{"formula": "PbBr₂", "case": "sheet", "xc": "LDA", "ionization potential [eV]": 7.02}
{"formula": "BaAu₄Sb₂", "sg": "R3̄m, #166", "xc": "MACE-MPA-0 (machine-learned potential)", "elastic tensor component C11 [GPa]": 78.76, "elastic tensor component C12 [GPa]": 69.14, "elastic tensor component C13 [GPa]": 34.96, "elastic tensor component C33 [GPa]": 45.72, "elastic tensor component C44 [GPa]": 6.44}
{"formula": "inverse Heusler Fe₂NiSi", "case": "at 20 GPa", "xc": "PET-OMat-S (machine-learned potential)", "mean atomic volume [Å3/atom]": 10.2}
{"formula": "purple gold (AuAl₂)", "case": "+1.5% uniaxial strain along [001]", "experiment": "unstrained AuAl2 (Fm-3m): volume 18.00 Å³/atom (diffraction)", "xc": "PBEsol", "mean atomic volume [Å3/atom]": 18.1}
{"formula": "Cu₂In₃Sn", "sg": "Amm2, #38", "case": "at 3 GPa", "xc": "PET-OMat-S (machine-learned potential)", "mean atomic volume [Å3/atom]": 20.4}
{"formula": "Fe₂Mo", "sg": "P6₃/mmc, #194", "case": "-1% uniaxial strain along [11-20]", "xc": "EAM (force field)", "mean atomic volume [Å3/atom]": 13.1}
{"formula": "KLiAu₂S₂", "sg": "Amm2, #38", "xc": "PBE", "remark": "doubtful", "CBM effective mass [m_e]": 0.46}
{"formula": "Ga₆InAlN₈", "sg": "P4̄2m, #111", "case": "+1% biaxial strain in the (001) plane", "xc": "PBEsol", "E_strained − E_unstrained [meV/atom]": 1.617, "⟨σ_∥⟩ (tension positive) [GPa]": 2.296}
{"formula": "NaPt₃Al", "sg": "P6/mmm, #191", "case": "+2% uniaxial strain along [0001]", "xc": "PBE", "average strain perpendicular to the loading direction [%]": -0.511}
{"formula": "Nb₂CrFe", "sg": "P4/mmm, #123", "xc": "PBEsol", "near-Fermi-level density of states (DOS, window half-width ≈ 0.2 eV) [states/eV per atom]": 0.681, "⟨v_F⟩ [10⁵ m/s]": 2.894, "spin polarization near the Fermi level [%]": 15.78}
{"formula": "InAlAsSb", "sg": "Pmm2, #25", "xc": "PBEsol", "ΔE_f [eV per atom]": -0.17}
{"formula": "TiNbMo₂N₄", "sg": "Cm, #8", "case": "at 4.5 GPa", "xc": "LDA", "near-Fermi-level density of states (DOS, window half-width ≈ 0.2 eV) [states/eV per atom]": 0.441}
{"formula": "TaNbO₅", "sg": "Pm, #6", "case": "-1% uniaxial strain along [001]", "xc": "PBEsol", "remark": "doubtful", "hole eff. mass (directional harmonic avg.) [m_e]": 2.039}
{"formula": "La5YO9", "sg": "P3m1", "case": "+1.5% biaxial strain in the (11-20) plane, other dimensions held", "xc": "MACE-MPA-0 (machine-learned potential)", "E_strained − E_unstrained [meV/atom]": 4.936, "⟨σ_∥⟩ (tension positive) [GPa]": 3.188}
{"formula": "Li₃La", "sg": "P4/mmm, #123", "xc": "WC", "near-Fermi-level density of states (DOS, window half-width ≈ 0.2 eV) [states/eV per atom]": 1.638, "⟨v_F⟩ [10⁵ m/s]": 1.694}
{"formula": "GeTi₃O₈", "sg": "Cmmm, #65", "xc": "PBEsol", "ΔE_f [eV per atom]": -2.79}
{"formula": "Zn₂As₂O₇", "sg": "C2/m, #12", "xc": "PBE0@PBE", "calculated E_g [eV]": 4.72}
{"formula": "AlIn₃SbP₃", "sg": "R3m, #160", "xc": "PBEsol", "CBM effective mass [m_e]": 0.07}
{"formula": "In₂AlGaN₃As", "sg": "Amm2, #38", "xc": "PET-OMat-S+D3(BJ) (machine-learned potential)", "mean atomic volume [Å3/atom]": 16.0}
{"formula": "InB₂N₂As", "sg": "Cm, #8", "xc": "PBEsol", "calculated minimum direct band gap [eV]": 0.467}
{"formula": "Au₄InSb", "sg": "R3, #146", "xc": "PBE+D3(BJ)", "remark": "doubtful: it includes the strain energy of another functional's geometry", "ΔE_f [eV per atom]": -0.03}
{"formula": "beta-AgVO3", "sg": "Cm", "experiment": "a = 18.106, b = 3.579, c = 8.043 Å (single crystal, single-crystal X-ray diffraction, on the paper's own axes)", "xc": "PBE+U", "lattice parameter a [Å]": 18.46, "b [Å]": 3.624, "unit-cell parameter c [Å]": 8.125, "conventional-cell β [deg]": 104.9}
{"formula": "SrNbPS₆", "sg": "P312, #149", "case": "on the lattice of SrNbSbS6", "xc": "RPBE", "remark": "doubtful", "near-Fermi-level density of states (DOS, window half-width ≈ 0.2 eV) [states/eV per atom]": 0.174}
{"formula": "Ga₃AsSb₂", "sg": "I4̄m2, #119", "xc": "PBEsol", "mean atomic volume [Å3/atom]": 26.6}
{"formula": "Mn₆AlSnC₂", "sg": "P4/mmm, #123", "xc": "LDA", "net magnetization [μB/atom]": 0.66}
{"formula": "HfWO5", "sg": "I4mm", "xc": "PBE", "remark": "without LO-TO splitting", "maximum zone-center phonon frequency (no LO-TO splitting) [cm^-1]": 1002}
{"formula": "Al4PAs2Sb", "sg": "Amm2", "xc": "LDA", "mean atomic volume [Å3/atom]": 23.2}
{"formula": "TaVSi4", "sg": "P2", "xc": "PBEsol", "calculated E_g [eV]": 0.00}
{"formula": "rock-salt MgO", "case": "at 1.5 GPa", "experiment": "MgO (magnesia, Fm-3m) at ambient pressure: band gap 7.8 eV", "xc": "GW (G₀W₀@PBE)", "calculated minimum direct band gap [eV]": 7.447}
{"formula": "Si3Sb4", "sg": "Fd-3m", "xc": "PBEsol", "near-Fermi-level density of states (DOS, window half-width ≈ 0.4 eV) [states/eV per atom]": 0.597}
{"formula": "Sn₈STe₇", "sg": "Pmmm, #47", "xc": "PET-OMAD-S (machine-learned potential)", "mean atomic volume [Å3/atom]": 30.1}
{"formula": "CoSe", "sg": "P6₃/mmc, #194", "case": "+0.5% uniaxial strain along [0001]", "xc": "PBEsol", "average strain perpendicular to the loading direction [%]": -0.157}